DFT results

Crystal	Symmetry	Theory	Isotropic average of the lattice thermal conductivity tensor at room temperature [W/(m·K)]	κ_lat ⊥ c at room temperature [W/(m·K)]	Phonon thermal conductivity along the c-axis at room temperature [W/(m·K)]	Directionally averaged lattice thermal conductivity at room temperature without isotope scattering [W/(m·K)]	lab value
copper zinc tin sulfide (Cu2ZnSnS4)	I-4, No. 82	PET-OMat-S+D3(BJ) (machine-learned potential)	9.956	9.885	10.10	10.13	thermal conductivity 5.1 W/(m K) (single crystal, 295 K, 3-omega method), thermal conductivity 4.72 W/(m K) (300 K)